compound  space group  system  functional  mean atomic volume [A^3/atom]  experiment
PtCu3  C2/m  -  HSE06 hybrid DFT  13  -
CaGaPO  P3m1  -  PBEsol+D3(BJ)  17  -
BeSe2Zn  Pmc21  -  DFT-LDA  19  -
Ca4OTe3  Pm-3m  -  r2SCAN meta-GGA  29  -
TaSi  Pnma  -1% uniaxial strain along [001]  HSEsol+SOC  15  -
Al2AsB3P4  R3m  -  r2SCAN+D4  15  -
Ba2O5Tl2  Ima2  biaxially strained by -2.4% in the (001) plane  HSE06 hybrid DFT  18  unstrained Ba2O5Tl2 (Pnma): volume = 18.17 Å³/atom (diffraction)
CrNTi  P4/nmm  -  DFT (PBEsol)  10  -